DFT results

With PBEsol, we obtain for In2AlAs3 in I-4m2 a VRH shear modulus G of 30.25 GPa, an isotropic Young's modulus in the Voigt–Reuss–Hill (VRH) scheme of 77.87 GPa, an elastic stiffness constant C11 of 108.5 GPa, an elastic stiffness constant C12 of 27.79 GPa and an elastic stiffness constant C13 of 47.55 GPa. With PBEsol, we obtain for ScGaAl6N8 in C2/m a volume per atom of 9 Å^3/atom. Calculations on Pb8SeTe7 in C2/m (uniaxially strained by +1.6% along [010], zero transverse strain) with PBE yield an effective mass of electrons of 0.14 mₑ. Calculations on B2NP in R3m with B3LYP yield a calculated minimum direct band gap of 2.990 eV. With LDA, we obtain for Ru3Ir2Co in C2/m ((100)-plane biaxial strain: +1%, cell clamped out of plane) a calculated band gap of 0.0 eV. Experiment gives CoFe (Pm-3m) a saturation moment per atom of 2.35 μB (CsCl type (B2), atomically ordered). With r²SCAN, we obtain for B2 CoFe in Pm-3m a magnetic moment of 2.4 μB per atom. Calculations on TaPtS4 in P2/m (at a pressure of 0.5 GPa) with LDA yield an electronic density of states near the Fermi level (within about 0.2 eV) of 0.559 states/eV per atom. Calculations on double perovskite LiSr2ReO6 in Fm-3m (+3% axial strain in the [111] direction) with r2SCAN+SOC yield a volume per atom of 12 Å^3/atom. Experimentally, SiC (R3m) at ambient pressure has a volume of 10.33 Å³/atom (diffraction). Calculations on 4H-carborundum in P63mc (at a pressure of 4 GPa) with Tersoff (force field) yield a volume per atom of 10 Å^3/atom. Calculations on Cu3Si4O12 in Im-3 with r²SCAN yield a volume per atom of 8 Å^3/atom. With LAK, we obtain for MgHfSi2O7 in C2 (+3% uniaxial strain along [010]) (remark: doubtful) a hole conductivity effective mass (directional harmonic mean) of 2.805 mₑ. Calculations on Pb2HfTiO6 in R3m with HSE06 yield a calculated band gap of 4.0 eV. With SevenNet-l3i5 (machine-learned potential), we obtain for VCo3N in Pm-3m a VRH shear modulus G of 63.90 GPa, an isotropic Young's modulus in the Voigt–Reuss–Hill (VRH) scheme of 174.7 GPa, an elastic stiffness constant C11 of 297.4 GPa, an elastic stiffness constant C12 of 179.9 GPa, an elastic stiffness constant C44 of 67.57 GPa and a polycrystalline Poisson's ratio ν (Hill average) of 0.367. With PBE+U, we obtain for Zn4InFeO7 in P63/mmc a calculated E_g sampled on the k-grid (possibly larger than the full-zone gap, set to 0 when less than 0.1 eV) of 0.89 eV. With PBEsol+D3(BJ), we obtain for In8TeSSe6 in R3m a calculated band gap of 0.3 eV. With LAK, we obtain for TiGa3N4 in Pm-3m a calculated band gap of 0.0 eV. Calculations on Zr2Ga6C in Fm-3m with LDA (remark: doubtful: it includes the strain energy of another functional's geometry) yield an enthalpy of formation of 0.1 eV per atom. With PBEsol, we obtain for boron antimonide in F-43m a volume per atom of 18 Å^3/atom. With PBE, we obtain for SnSi5C4Ge2 in P3m1 an electronic density of states near the Fermi level (within about 0.4 eV) of 0.158 states/eV per atom. Calculations on Fe2SeTe in P-3m1 with PET-OMat-S (machine-learned potential) yield an enthalpy of formation of 0.0 eV per atom. Calculations on W5Ge3 in P63/mcm ((10-10) in-plane biaxial strain of -0.5%) with PBE yield an electronic density of states near the Fermi level (within about 0.4 eV) of 0.679 states/eV per atom. With LDA, we obtain for TaWMo2Se8 in Pmm2 a volume per atom of 20 Å^3/atom. With SevenNet-0 (machine-learned potential), we obtain for Ge6STe5 in P1 a volume per atom of 28 Å^3/atom. With PET-MAD-S 1.6 (machine-learned potential), we obtain for AuBiNb2O6 in Pmm2 ((100) in-plane biaxial strain of -3%) an elastic strain energy of 10.96 meV atom⁻¹ and a mean in-plane stress σ_∥ (positive = tensile) of -4.560 GPa. Calculations on Ca3Ga in Fm-3m (at a pressure of 4 GPa) with MACE-MPA-0 (machine-learned potential) yield a volume per atom of 26 Å^3/atom. With PBEsol, we obtain for LiFeAsO4 in Pnma (on the lattice of LiFePO4) an avg. NN distance r_NN of 1.803 angstrom and an average As-site bond length (4 nearest neighbors) of 1.732 angstrom. With rev-vdW-DF2, we obtain for PbZnSe2 in P3m1 a D_calc of 6.052 g/cm³, an avg. NN distance r_NN of 2.575 angstrom, a unit-cell parameter a of 4.072 angstrom, a length of lattice vector c of 8.225 angstrom and an avg. 1NN shell distance (Se site) of 2.630 angstrom. Calculations on Si2CO6 in C2 with LDA yield an effective mass of electrons of 0.54 mₑ. With PBE+D3(BJ), we obtain for W4S5Se3 in Pm (Pm order with 25% unlike pairs) an energy relative to the Pm ordering with 45% unlike pairs of 3.742 meV atom⁻¹. With WC, we obtain for Hf2TiMoC4 in C2/m (uniaxially strained by -1.5% along [010], zero transverse strain) a calculated band gap of 0.0 eV. Calculations on LaCo3B4O12 in R32 ((0001) in-plane biaxial strain of +2%) with LAK yield an effective mass of electrons of 2.16 mₑ. Calculations on InGaN2 in P3m1 (-0.5% uniaxial strain along [11-20]) with GFN1-xTB (tight binding) yield a volume per atom of 15 Å^3/atom.